DFT results

1. tetragonal Al5 Ni4 Ru1 (P4/mmm), uniaxial strain ε = +1.5% along [001]: r²SCAN average lateral strain -0.542 %
2. hexagonal Se1 Sn1 (P-6m2): r²SCAN volume per atom 27.4 Å3/atom [measured: Se1 Sn1 (Fm-3m): volume = 27.27 Å³/atom (diffraction)]
3. trigonal As1 Ga1 In3 N3 (P3m1): r²SCAN shear modulus (VRH average) 36.88 GPa, VRH Young's modulus 99.31 GPa, elastic stiffness c11 166.7 GPa, elastic stiffness c12 70.52 GPa, elastic stiffness c13 73.20 GPa, elastic stiffness c33 209.2 GPa
4. BaTl2Se2O8 (R-3m): SOGGA conduction-band effective mass 0.53 m₀
5. tetragonal Al3 Ni1 Pt1 Rh1 (P4mm): LDA (remark: doubtful: it includes the strain energy of another functional's geometry) formation energy -0.91 eV atom⁻¹
6. tetragonal Ba1 Hf1 Li2 Se4 (I-42m): PBEsol shear sound speed (polycrystalline) 1.607 km s⁻¹, elastic-constant Debye temperature TD 180.7 K
7. FeCo4Ga5 (P4/mmm): SevenNet-l3i5 (machine-learned potential) formation energy -0.27 eV atom⁻¹
8. trigonal Fe8 Ni1 Pt1 (P3m1): PBEsol volume per atom 11.9 Å3/atom
9. tetragonal Ca1 Mn2 P2 (I4/mmm), ferromagnetic (110) planes stacked antiferromagnetically: SOGGA11 (remark: doubtful: it includes the strain energy of another functional's geometry) E − EFM (FM-initialized reference) 31.99 meV per Mn atom
10. orthorhombic C1 Pb1 Zr3 (Cmcm), +0.8% biaxial strain parallel to (010): PBEsol volume per atom 19.1 Å3/atom
11. orthorhombic Al1 Mn1 Ni1 Rh1 (Pmmm): SevenNet-0 (machine-learned potential) (remark: doubtful: it relaxed to a cell whose proportions differ from the given one's by over 8%) volume per atom 13.3 Å3/atom
12. tetragonal Hf1 Nb1 Sn1 Ti1 (P4mm): r²SCAN formation energy -0.28 eV atom⁻¹
13. rhombohedral C1 Y2 (R-3m): HISS incompressibility 73 GPa
14. orthorhombic Ge2 Hf1 O8 Si1 (Pmmn): GAM theoretical bandgap 2.20 eV
15. orthorhombic Cd1 Pb3 S1 Se3 (Amm2), Amm2-ordered: r²SCAN volume per atom 27.6 Å3/atom
16. monoclinic C2 Mn1 Sc2 (C2/m): r²SCAN unit-cell parameter a 10.33 Å, b lattice parameter 4.682 Å, lattice constant c 6.230 Å, density 4.260 g/cm3, avg. NN distance rNN 1.989 Å, lattice parameter β (conventional cell) 119.1 °
17. trigonal C4 Hf1 Si1 Ti2 (P3m1): PET-OMAD-S (machine-learned potential) shear modulus (VRH average) 41.72 GPa, VRH Young's modulus 115.2 GPa, elastic stiffness c11 240.3 GPa, elastic stiffness c12 126.6 GPa, elastic stiffness c13 135.0 GPa, elastic stiffness c33 187.1 GPa
18. monoclinic C8H10N2 (P21/c), at 2 gigapascals: r²SCAN (remark: doubtful) conduction-band effective mass 1.57 m₀
19. Mn4CrSi3 (I4/mcm): PBEsol formation energy -0.44 eV atom⁻¹
20. monoclinic As1 Cr1 S4 (C2/m), C2/m configuration 2 prior to optimization: PBEsol+SOC density of states within about 0.2 eV of the Fermi energy 0.486 states/eV per atom, maximum local spin moment 2.379 μB, maximum absolute local orbital moment 0.022 μB
21. monoclinic Cd5 S5 Se1 Zn1 (Cm): PBEsol theoretical bandgap 0.99 eV
22. tetragonal Au3 Co1 Ni12 (P4/mmm): EAM (force field) incompressibility 155 GPa
23. orthorhombic Ba1 Li4 Sr2 (Immm): HSE06 (remark: doubtful: it relaxed to a cell whose proportions differ from the given one's by over 8%) density of states within about 0.2 eV of the Fermi energy 0.682 states/eV per atom
24. rhodochrosite (MnCO3) (R-3c), [0001] axis strained by +2%, remaining dimensions unchanged: PBEsol net spin moment 0.00 μB per atom
25. trigonal Ba1 O6 Ru1 Sb2 Sr2 (P3m1): HSE06 density of states within about 0.4 eV of the Fermi energy 0.215 states/eV per atom
26. orthorhombic Co1 Cu1 S2 Y4 (Amm2), +3% (001) biaxial strain, out-of-plane dimension fixed: r²SCAN density of states within about 0.2 eV of the Fermi energy 0.642 states/eV per atom, E_strained − E_unstrained 22.34 meV/atom, average in-plane stress (tensile positive) 5.351 GPa
27. CO2 (P42/mnm), at 8 GPa: r2SCAN+D3(BJ) (remark: doubtful) directionally averaged hole effective mass (harmonic mean) 1.810 m₀
28. trigonal Co2 Mo1 Ti3 (P-3m1): PET-OMat-S (machine-learned potential) elastic stiffness c44 85.08 GPa, Voigt-Reuss-Hill Poisson ratio ν_VRH 0.315, polycrystalline P-wave velocity 6.126 km s⁻¹, shear sound speed (polycrystalline) 3.187 km s⁻¹, elastic-constant Debye temperature TD 441.2 K
29. WAs (I41md): PET-OMat-S (machine-learned potential) minimum optical phonon frequency ω_min at the Γ point (imaginary modes negative) 98.14 cm⁻¹
30. tetragonal Hg1 Li1 Rb1 Te2 (I-4m2): AM05 elastic stiffness c13 12.84 GPa, elastic stiffness c33 34.31 GPa, elastic stiffness c44 8.22 GPa, Voigt-Reuss-Hill Poisson ratio ν_VRH 0.290, polycrystalline P-wave velocity 2.514 km s⁻¹, shear sound speed (polycrystalline) 1.367 km s⁻¹
31. orthorhombic Cs2 Pb1 Te2 (Ibam), -2.4% biaxial strain parallel to (001): GW (G₀W₀@r2SCAN) theoretical bandgap 2.62 eV
32. trigonal Mn1 Ni2 (P-3m1): MACE-MPA-0 (machine-learned potential) (remark: not the ground state; without LO-TO splitting) highest optical phonon frequency at Γ 232 cm⁻¹